crystal	space group	case	theory	remark	computed band-gap energy [eV]	experiment
Ca2AlGeP	P21/m	-	HSE06	-	0.4	-
tetragonal ZrAlN2	I4_1/amd, #141	-	HSE06	-	0.0	-
tetragonal AuIn3As2Te2	P-4m2, #115	under an applied pressure of 4 GPa	HISS	-	0.5	-
rhombohedral cuprous aluminate (CuAlO2)	R-3m, #166	-	HSE06	-	2.4	-
orthorhombic ordered Sn0.4Si0.5Ge0.1	Imm2, #44	-	optB88-vdW	-	0.0	-
monoclinic PdSnSeS2	C2/m, #12	-	HSE06	-	1.8	-
orthorhombic YAlSi	Cmcm, #63	-	r2SCAN+D3(BJ)	-	0.0	-
RbGaC2O6	R-3	on the lattice of RbAlC2O6	DD-r2SCANH	-	8.6	-
cubic YHfPtPd	F-43m, #216	-	vdW-DF2	-	0.0	-
tetragonal Cd2AgAlTe4	I-42m, #121	-	MVS	-	2.4	-
triclinic AgZnInTe3	P1, #1	-	HISS	-	1.4	-
monoclinic ordered Hf0.75Zr0.25Ge	Cm, #8	-	r2SCAN	-	0.0	-
tetragonal BeZnGe2As4	I-4, #82	-	HISS	-	1.7	-
triclinic CuAgGa2Se2Te2	P1, #1	-	LDA	doubtful: the gap is so narrow that the bands may be crossed or inverted	0.1	-
rutile-type zirconium dioxide	-	under an applied pressure of 6 GPa	HSEsol	-	5.3	ZrO2 (phase not stated) at ambient pressure: band gap = 5.8 eV (indirect)
orthorhombic PdSnBi2	Cmmm, #65	with the lattice vectors of PdSnSb2	HSE06	-	0.0	-
MgCuZnCdSe4	I-4	at 2 GPa	HSE06	-	0.0	-
YAgSeS	P3m1	-0.5% biaxial strain in the (0001) plane	HSE06	-	2.6	-
tetragonal MgPd2Ga	P4/mmm, #123	-	HSE06	-	0.0	-
tetragonal manganese gallate (MnGa2O4)	I-4, #82	-	HSE06	-	2.7	-
magnesite (MgCO3)	R-3c	-0.75% biaxial strain in the (0001) plane	HSE06@PBE	-	7.2	-
tetragonal HfAu5Al4	P4/mmm, #123	with the lattice vectors of HfIr5Al4	LDA	-	0.0	-
monoclinic barium metaniobate (BaNb2O6)	C2/m, #12	ε = -2.4% along [001], all other strain components zero	GW (G0W0@r2SCAN)	-	5.4	unstrained BaNb2O6 (C2221): band gap = 3.77 eV (powder, diffuse reflectance)
tetragonal Zr2PdNiZn2In2	P-4m2, #115	-	r2SCAN	-	0.0	-